We ran r2SCAN on tetragonal HfTi3Pd2 (P4mm) and found that its volume is 16.8 Å³ per atom. We ran PBEsol on a (001)-oriented surface of cubic CsBH4 (F-43m) (d_slab = 14.4 Å) and found that its ionization potential is 6.36 eV. We ran HSE06 on a (11-20)-oriented surface of trigonal CoAl3 (P-3m1) (d_slab = 8.4 Å) (remark: doubtful) and found that its work function is 3.93 eV. When Pb3Sn2S5 (Immm) is calculated with HSE06, the calculated widest gap near the Fermi level is 0.331 eV and the calculated gap between filled and empty levels is 0.331 eV. We ran r²SCAN+D3(BJ) on a neutral In monovacancy (V_{In}) (site 4 of 4) in orthorhombic In7NP6 (Imm2) (pure-element reservoirs, 28-atom supercell) and found that its formation energy is 4.35 eV. We ran r2SCAN on a N atom occupying a C lattice site (N_{C}) (next to 3 Hf and 3 W) in trigonal HfWNbC3 (P3m1) (N doping level: 3.7%) and found that its density of states within about 0.4 eV of the Fermi level is 0.328 states/eV per atom. We ran optB86b-vdW on a Te atom occupying a Pb lattice site (Te_{Pb}) in orthorhombic PbO2 (Pnma) (sublattice concentration 1/8) and found that its density of states within about 0.4 eV of the Fermi level is 0.132 states/eV per atom. When hexagonal Fe11Co (P-6m2) is calculated with PBEsol, the density of states within about 0.4 eV of the Fermi level is 1.328 states/eV per atom, the shear modulus (Hill average) is 198.2 GPa, the Young's modulus (Hill average) is 493.6 GPa, the elastic constant C11 is 596.9 GPa, the elastic constant C12 is 198.6 GPa and the elastic constant C13 is 161.8 GPa. When a Mn atom occupying a Zn lattice site (Mn_{Zn}) (site 4 of 5) in monoclinic CdZn5O6 (Pm) (sublattice concentration 1/10) is calculated with r2SCAN, the substitution energy is -0.47 eV. We ran AM05 on paramelaconite (Cu4O3) and found that its density of states within about 0.4 eV of the Fermi level is 0.491 states/eV per atom, its spin polarisation near the Fermi level is 1.35 % and its largest spin moment on one atom is 0.107 μB. Measurements on it find an ordered moment of 0.46 μB (single crystal, for Cu, single-crystal neutron diffraction). We ran HSE06 on foordite (SnNb2O6) and found that its calculated widest gap near the Fermi level is 2.657 eV and its calculated gap between filled and empty levels is 2.657 eV. In the lab, it shows an optical gap of 2.3 eV (powder, diffuse reflectance). We ran EV93 on a (100)-oriented surface of monoclinic La3InSn3 (C2/m) (d_slab = 11.4 Å) and found that its work function is 2.74 eV.